DFT results

Compound & Symmetry & System & Method & Remark & Result & experiment \\
\hline
Ge2SbScTe5 & P3m1 & Bi on the Te site (next to 3 Sc), 1 in every 20 substituted & rVV10 & doubtful & unit cell dimension c 17.34 Å & - \\
BiO3Ru & R3c & P on the O site, doped with 8.33% phosphorus & PBE & - & unit cell dimension c 13.53 Å; average of the 2 shortest interatomic distances from the doping site 2.198 Å; relative change in mean atomic volume 7.089 % & - \\
P-AuBr & - & - & rev-vdW-DF2 & doubtful & unit cell dimension c 12.63 Å & a = 4.296, c = 12.146 Å (diffraction) \\